{"formula": "Zn3Al5", "sg": "R-3m", "xc": "WC", "energy of formation [eV/atom]": 0.02}
{"formula": "monoclinic GaCd₂AgSe₄", "sg": "Cm, no. 8", "xc": "PBEsol", "energy of formation [eV/atom]": -0.45}
{"formula": "rhombohedral Y₂PTe", "sg": "R-3m, no. 166", "xc": "r2SCAN", "energy of formation [eV/atom]": -1.82}
{"formula": "monoclinic HfCs₂Cl₄Br₂", "sg": "C2/m, no. 12", "xc": "r²SCAN+SOC", "remark": "doubtful: it includes the strain energy of another functional's geometry", "energy of formation [eV/atom]": -2.22}
{"formula": "Ba3TaNbCrO9", "sg": "P3m1", "xc": "r²SCAN+rVV10", "energy of formation [eV/atom]": -3.18}
{"formula": "WN", "sg": "Pm-3m", "xc": "PET-OMat-S (machine-learned potential)", "energy of formation [eV/atom]": -0.38, "lab value": "WN (phase not stated): formation enthalpy = -24 kJ/mol"}
{"formula": "cubic Ni₆CoFe", "sg": "Fm-3m, no. 225", "xc": "MACE-MPA-0 (machine-learned potential)", "energy of formation [eV/atom]": -0.03}
{"formula": "monoclinic Nb₂Ca₂O₇", "sg": "C2/m, no. 12", "xc": "rev-vdW-DF2", "remark": "doubtful: it includes the strain energy of another functional's geometry", "energy of formation [eV/atom]": -3.02, "lab value": "Nb2Ca2O7 (P21): formation enthalpy = -3346 kJ/mol (298.15 K)"}
{"formula": "monoclinic InBiSb₂Te₆", "sg": "Pm, no. 6", "xc": "rev-vdW-DF2", "energy of formation [eV/atom]": -0.18}
{"formula": "Cs2Pb2IBr5", "sg": "Cm", "xc": "rSCAN", "remark": "doubtful: it includes the strain energy of another functional's geometry", "energy of formation [eV/atom]": -1.53}
{"formula": "monoclinic TeSe₅", "sg": "C2, no. 5", "xc": "LDA", "remark": "doubtful: it includes the strain energy of another functional's geometry", "energy of formation [eV/atom]": 0.01}
{"formula": "Ta3Nb4N7", "sg": "I4/mmm", "xc": "r²SCAN+SOC", "energy of formation [eV/atom]": -1.10}
{"formula": "Ag5Te2Se", "sg": "C2/c", "xc": "PET-OMAD-S (machine-learned potential)", "energy of formation [eV/atom]": 0.05}
{"formula": "Mo2Si3C5", "sg": "Imm2", "xc": "PET-MAD-S 1.6 (machine-learned potential)", "energy of formation [eV/atom]": 0.23}
{"formula": "rhombohedral ordered ScTe₀.₅S₀.₅", "sg": "R3m, no. 160", "xc": "r2SCAN", "energy of formation [eV/atom]": -1.73}
{"formula": "tetragonal ordered CdSe₀.₈Te₀.₂", "sg": "I-4, no. 82", "xc": "LDA", "remark": "doubtful: it includes the strain energy of another functional's geometry", "energy of formation [eV/atom]": -0.48}
{"formula": "orthorhombic Pd₆TiHf₂Zr₃", "sg": "Cmmm, no. 65", "xc": "HSE06", "energy of formation [eV/atom]": -0.68}
{"formula": "orthorhombic WCl₃Br", "sg": "Immm, no. 71", "xc": "r²SCAN+rVV10", "energy of formation [eV/atom]": -1.04}
{"formula": "tetragonal In₂Ni₂Rh₄BC", "sg": "I4/mmm, no. 139", "xc": "TM", "energy of formation [eV/atom]": -0.28}
{"formula": "trigonal Cu₂YAs₂", "sg": "P-3m1, no. 164", "xc": "HSE06", "remark": "doubtful: it includes the strain energy of another functional's geometry", "energy of formation [eV/atom]": -0.73}
{"formula": "Co3Ga4", "sg": "R-3m", "xc": "r2SCAN", "energy of formation [eV/atom]": -0.17}
{"formula": "tetragonal TaZr₂Ge₂", "sg": "P4/mbm, no. 127", "xc": "PBEsol", "energy of formation [eV/atom]": -0.80}
{"formula": "tetragonal Ti₃ZrN₄H₄", "sg": "I4mm, no. 107", "xc": "MS0", "remark": "doubtful: it includes the strain energy of another functional's geometry", "energy of formation [eV/atom]": -0.81}
{"formula": "tetragonal Zn₄CuIr₃", "sg": "I4/mmm, no. 139", "xc": "HSE06", "remark": "doubtful: it includes the strain energy of another functional's geometry", "energy of formation [eV/atom]": -0.24}
{"formula": "tetragonal Sn₈Au₂NiCo", "sg": "I4/mmm, no. 139", "xc": "r2SCAN", "energy of formation [eV/atom]": -0.02}
{"formula": "rhombohedral Al₄RhIr₂Ti", "sg": "R-3m, no. 166", "xc": "BEEF-vdW", "remark": "not the ground state; doubtful: it includes the strain energy of another functional's geometry", "energy of formation [eV/atom]": -0.82}
{"formula": "tetragonal TiAg₂MgS₄", "sg": "I-4, no. 82", "xc": "r2SCAN", "energy of formation [eV/atom]": -1.02}
{"formula": "tetragonal In₂Pd", "sg": "I4/mcm, no. 140", "xc": "r2SCAN", "energy of formation [eV/atom]": -0.44}
{"formula": "monoclinic VMn₂S₄", "sg": "C2/m, no. 12", "xc": "SevenNet-l3i5 (machine-learned potential)", "energy of formation [eV/atom]": -0.68}
{"formula": "CuAgHPS4", "sg": "P1", "xc": "optB88-vdW", "remark": "doubtful: it includes the strain energy of another functional's geometry", "energy of formation [eV/atom]": -0.29}
{"formula": "tetragonal Rh₂BaGe₂", "sg": "I4/mmm, no. 139", "xc": "PET-OMAD-S (machine-learned potential)", "energy of formation [eV/atom]": -0.76}
{"formula": "monoclinic GaAg₂Y₈", "sg": "C2/m, no. 12", "xc": "MACE-MPA-0 (machine-learned potential)", "energy of formation [eV/atom]": -0.22}